PBE predicts that Mg1 S2 Se1 Zn2 in P3m1 (at 4 GPa) has a volume of 21.0 Å³/atom. PET-OMat-S (machine-learned potential) predicts that Ba1 O2 Sr1 in R-3m ((11-20) in-plane biaxial strain of -1.2%) has a volume of 19.5 Å³/atom. PBE predicts that Na2 Nb1 O6 Ta1 in R-3 has a volume of 12.2 Å³/atom. PET-OMat-S (machine-learned potential) gives MgNd in P4/mmm (+1% biaxial strain in the (001) plane) a volume of 29.6 Å³/atom. Measurements on unstrained MgNd (Pm-3m) find a volume of 29.23 Å³/atom (diffraction). PBE gives LiPb2C4 in Amm2 a volume of 21.6 Å³/atom. LDA predicts that Mg1 O2 Zn1 in Imma has a volume of 9.2 Å³/atom. SevenNet-0 (machine-learned potential) predicts that KAlHf2O6 in P4/mmm has a volume of 13.4 Å³/atom. PBE predicts that NaLiTa2O4 in P-3m1 (-0.8% biaxial strain in the (0001) plane) has a volume of 10.3 Å³/atom. PET-OMAD-S (machine-learned potential) predicts that V4InC3 in P63/mmc (+3% biaxial strain in the (0001) plane) has a volume of 11.2 Å³/atom. PET-OMAD-S (machine-learned potential) predicts that In4 S1 Se1 Te2 in Fmm2 has a volume of 28.3 Å³/atom. rev-vdW-DF2 gives Mo1 S2 Se2 W1 in P-6m2 ((0001) in-plane biaxial strain of -3%) a volume of 18.6 Å³/atom. SevenNet-l3i5 (machine-learned potential) predicts that Co2Ni3Si10 in R-3m (+1.6% biaxial strain in the (0001) plane) has a volume of 13.3 Å³/atom.